First-principles data

compound  space group  case  theory  atomic volume [Å³/atom]  measured
Cs2Th2Te5  Cmce  -  r2SCAN+rVV10  39.1  -
Mo2Ni3Ge  P63/mmc  no spin  r²SCAN  12.4  -
β-MnS  F-43m  -  r2SCAN+rVV10  21.0  volume 21.95 Å³/atom (diffraction)
SmCrTeO6  P-31c  -  PBE0  12.7  -
FeRh4Al5  P4/mmm  -  r²SCAN  12.8  -
Ca3Fe2O7  Cmc21  -  r²SCAN  11.3  -
MnSn2  I4/mcm  -  r²SCAN  21.2  volume 19.94 Å³/atom (157 K, diffraction)
β-HfB2O5  -  -  r²SCAN  8.5  -
GaZrN2  P4/mmm  -  r²SCAN  11.4  -
FeIr4  I4/m  -  r²SCAN  13.8  -
SrMg2N2  P-3m1  -  r2SCAN+rVV10  14.2  -
cubic Mg3P2  -  -  r²SCAN  21.7  volume 21.65 Å³/atom (diffraction)
Nb3Sb2Te5  I-43m  -  r2SCAN+D4  23.9  -
ZrTaN3  Pnma  -  r²SCAN  10.6  -
InAs  -  -  r²SCAN  28.5  volume 27.79 Å³/atom (diffraction)
LaNiIrO6  P1  -  r²SCAN  12.4  -